Simulation summary

formula & symmetry & system & expt. & functional & remark & calculated electronic band gap [eV] \\
\hline
Ni$_{2}$MoW & #25 & +1.6% biaxial strain in the (100) plane, other dimensions held & - & PBEsol & - & 0.00 \\
Ba₂VRuO₆ & P4/mmm, no. 123 & +1.2% shear, axes [100] and [001] & - & r²SCAN & - & 0.00 \\
wurtzite SiGe & #186 & -2.4% uniaxial strain along [0001] & Si0.5Ge0.5 (alloy, amorphous): optical gap = 1.45 eV (film, hydrogenated a-Si,Ge:H, about 50 at.% Ge, glow discharge, Tauc plot) & LDA & - & 0.27 \\
SnSiO4 & Pmn21 & +0.5% biaxial strain in the (001) plane & - & HSE06@PBE & - & 3.47 \\
TaBiPb$_{2}$O$_{6}$ & #148 & -1% uniaxial strain along [11-20] & - & HSE06@PBE & - & 2.93 \\
Sb2SeTe2 & - & sheet, -3% biaxial strain in its plane & - & HSE06 & - & 1.16 \\
TiMoS4 & P-6m2 & +3% biaxial strain in the (0001) plane, other dimensions held & - & GFN1-xTB (tight binding) & doubtful: it relaxed to a cell whose proportions differ from the given one's by over 8% & 0.14 \\
Ga3AlSb4 & R3m & - & - & r²SCAN+D3(BJ) & - & 0.63 \\
B2NP & P-6m2 & at 4.5 GPa & - & r²SCAN+rVV10 & - & 0.53 \\
Li$_{5}$FBr$_{4}$ & #139 & - & - & r²SCAN+D3(BJ) & - & 4.49 \\
In$_{2}$YN$_{3}$ & #15 & - & - & HSEsol & - & 1.78 \\
HfGe$_{2}$SiO$_{8}$ & #5 & - & - & HSE06@PBE & - & 6.22 \\
bulk Janus 3R-MoSSe & - & at 4 GPa & MoSSe (Janus 1H monolayer, P3m1): optical gap = 1.75 eV (monolayer, 77 K, photoluminescence) & GW (G0W0 from PBE) & - & 0.80 \\
Mo$_{2}$RuSi$_{6}$ & #164 & at 6 GPa & - & r²SCAN & - & 0.00 \\
NbTaLi$_{2}$O$_{6}$ & #225 & - & - & PBE0@PBE & - & 4.51 \\
CaAl2Si2 & P-3m1 & - & band gap = 0 eV (CaAl2Si2 type, a metal, no gap) & TPSS & - & 0.00 \\
MoWS$_{3}$Se & #8 & - & - & r²SCAN+rVV10 & - & 0.83 \\
MoCr2Si6 & C222 & - & - & HSE06 & - & 0.98 \\
In5PAs4 & Cm & -4.5% biaxial strain in the (001) plane & - & AM05 & doubtful: the gap is so narrow that the bands may be crossed or inverted & 0.03 \\
SrSnO3 & Pm-3m & on the lattice of SrTiO3 & unstrained SrSnO3 (Pnma): band gap = 3.93 eV & GW (G0W0 from PBE) & - & 5.28 \\
BiAuSe$_{2}$ & #156 & at 2 GPa & - & PBE & - & 0.00 \\
cubic PbTiO3 & Pm-3m & at 4 GPa & - & r²SCAN & - & 1.93 \\
CdHgS2 & Cm & -1% uniaxial strain along [100] & - & r²SCAN & - & 0.67 \\
CdMgTe$_{2}$ & #115 & -1.6% uniaxial strain along [001] & - & GLLB-SC & - & 2.53 \\
Cs2NaInCl6 & Fm-3m & - & optical gap = 4.9 eV (powder, UV-vis absorption) & r²SCAN & - & 3.57 \\
SrBiO2I & Cmcm & +1% biaxial strain in the (010) plane & - & PBE0@PBE & - & 4.48 \\
paraelectric NbLiO$_{3}$ & #167 & at 8 GPa & NbLiO3 (R3c) at ambient pressure: optical gap = 3.85 eV (optical absorption) & PBE & - & 2.72 \\
Fe$_{2}$BiTiO$_{6}$ & #146 & - & - & PBEsol & - & 0.00 \\
NbTaCs$_{2}$O$_{6}$ & #123 & - & - & HSE06@PBE & - & 3.11 \\
ScLiF$_{4}$ & #166 & +4.5% shear strain between [0001] and [1-100] & - & PBEsol & - & 5.92 \\
Ga$_{4}$Sb$_{3}$Bi & #115 & on the lattice of Ga4As3Bi & - & rev-vdW-DF2 & - & 0.28 \\
Na$_{4}$BrCl$_{3}$ & #221 & - & - & PBEsol & - & 4.75 \\